Calculated properties

## Cu8Hg3TaSi4Te8Se8 (space group C2)
r²SCAN+rVV10 results
average volume per atom: 25 Å^3/atom

## hexagonal Sn<sub>6</sub>SiO<sub>8</sub> (space group P6<sub>3</sub>mc, No. 186)
HSEsol results
average volume per atom: 18 Å^3/atom
experiment: volume 18.77 Å³/atom (diffraction)

## monoclinic Sc<sub>8</sub>As<sub>4</sub>Se<sub>3</sub> (space group C2/m, No. 12)
DFT-PBEsol results
average volume per atom: 21 Å^3/atom

## zinc-blende GaBi (space group F-43m)
DFT-r2SCAN results
average volume per atom: 32 Å^3/atom